First-principles data

According to r²SCAN, KUVO6 (space group P21/c, No. 14) has a volume of 15.9 Å³ per atom. In the lab, KUVO6 (P21/c) shows a volume of 15.65 Å³/atom (diffraction).
According to r²SCAN, NbNiGe(013) (space group Pnma, No. 62) (no spin) has a work function of 4.39 eV.